Computed values

chalcopyrite silver gallium selenide(110) (I-42d, No. 122), film 4.2 angstroms in thickness; GGA-PBE; EA: 3.73 eV
LaYTa2O8 (C2); GGA-PBEsol; effective mass of electrons: 1.32 m_0
NaCl-type tin selenide, point defect Sb_Sn, 1 out of 16; GGA-PBE (remark: doubtful: it includes the strain energy of another functional's geometry); ΔE_sub: 0.84 eV
MoSSe, sheet; TPSS; calculated maximum bandgap in the neighbourhood of the Fermi energy: 1.515 eV; calculated occupied-unoccupied gap: 1.515 eV
B2NP (R3m), (11-20) surface, 13.0 Å film; r²SCAN; IP: 4.66 eV
ruthenium, (10-10) surface slab, t ≈ 12 Å, outermost Ru atoms replaced with Co; PW91; magnetization M: 0.31 μB/atom
GeSi5(010) (Imm2, No. 44), film thickness: 11.6 Å, termination: H; WC; IP: 4.53 eV
2H-MoTe2 (P63/mmc), sheet, 3 layers; GGA-PBE; effective mass of electrons: 0.53 m_0
ZrTaC2 (R-3m), (10-10) surface, 3.7 Å film; GGA-PBE; density of states N(E) averaged over approximately E_F ± 0.2 eV: 0.353 states/eV per atom
Pd3PtZr4Si4 (Pm, No. 6); r2SCAN+rVV10 (remark: doubtful: it includes the strain energy of another functional's geometry); enthalpy of formation: -1.11 eV per atom
SnSiO4 (Pc, No. 7); GGA-PBEsol (remark: doubtful); directionally averaged hole effective mass (harmonic mean): 4.913 m_0
Cd5Se2Te3 (I-4m2), (100) surface, 4.5 Å film; PET-OMAD-S (machine-learned potential); surface energy per unit area: 0.24 J m-2
rock-salt SrS (Fm-3m), (001) surface, 14.8 Å film; r²SCAN; IP: 4.71 eV
BeSnAs2 (R3m); MACE-MPA-0+D3(BJ) (machine-learned potential); Voigt–Reuss–Hill shear modulus: 30.63 GPa; E_Hill: 80.27 GPa; elastic stiffness c11: 121.4 GPa; elastic stiffness c12: 51.39 GPa; elastic stiffness c13: 38.27 GPa; elastic stiffness c33: 136.0 GPa
AsPTe3, sheet; LDA; IP: 4.62 eV
SbAs3P3I3, two-dimensional (2D) nanosheet; GGA-PBE; calculated energy gap: 0.00 eV
rutile (titanium dioxide), point defect V_Ti⁰, 24 atoms per supercell; GGA-PBEsol (remark: doubtful: the moment doesn't fit the electron count, so bands are partly filled on this k-mesh); total magnetic moment per cell: 3.696 μ_B; largest on-site spin moment: 0.586 μ_B
ZrWC (P3m1), Hf substituting for Zr, 1 in 9; LAK; density of states N(E) averaged over approximately E_F ± 0.4 eV: 0.356 states/eV per atom
HfSSe (P3m1, No. 156), two-dimensional (2D) nanosheet, 3L; r2SCAN+rVV10; cleavage energy E_cl: 0.31 J m-2
aluminum fluoride, two-dimensional (2D) nanosheet; LDA; EA: 2.28 eV
ScIn2GaO6 (R3); GGA-PBE; enthalpy of formation: -2.08 eV per atom
MoO3-II (P21/m); rVV10; volume: 12.9 Å³ per atom; vs experimental value: MoO3 (Pnma): volume 12.69 Å³/atom (diffraction)
Al3In2P2As3(11-20) (R3m, No. 160), film 8.2 angstroms in thickness; PBE+D3(BJ) (remark: doubtful: it includes the strain energy of another functional's geometry); surface energy per unit area: 0.82 J m-2
alpha-PbO2-type tin dioxide(001) (Pbcn, No. 60), film 7.9 angstroms in thickness; GGA-PBEsol; surface energy per unit area: 1.56 J m-2
WTaS4 (P-6m2, No. 187), point defect Sb_W, 1 out of 4; LDA (remark: doubtful: it includes the strain energy of another functional's geometry); ΔE_sub: 4.82 eV
MoGa2O6 (P4_2/mnm, No. 136), point defect Cd_Ga, 1 out of 8; GGA-PBE; total magnetic moment per cell: 0.909 μ_B; largest on-site spin moment: 0.367 μ_B
Hf2TiC3 (P-3m1), (10-10) surface, 5.5 Å film; r²SCAN (remark: doubtful: it includes the strain energy of another functional's geometry); surface energy per unit area: 4.06 J m-2
ZnMg3O4 (P4/mmm, No. 123), point defect Cu_Zn, 1 out of 4; MACE-MPA-0+D3(BJ) (machine-learned potential); ΔE_sub: 1.84 eV
MoW4 (Fmmm, No. 69); GGA-PBE; lattice parameter along the a axis: 3.177 Å; b: 4.499 Å; c: 22.49 Å; ρ: 17.18 g/cm³; mean nearest-neighbor separation: 2.751 Å; shortest interatomic distance: 2.748 Å
KMnBi (P4/nmm), neutral Mn vacancy, 24-atom cell; r²SCAN; average nearest-neighbor outward relaxation at the defect site: -0.063 Å; maximum host-atom displacement Δr_max: 0.147 Å
zinc-blende AlAs (F-43m), (110) surface, 10.1 Å film; HSE06@PBE; calculated energy gap: 1.44 eV; vs experimental value: bulk AlAs (F-43m): band gap 2.16 eV (298 K)
Co3Ge2S2 (R-3m); PET-OMat-S (machine-learned potential); volume: 13.9 Å³ per atom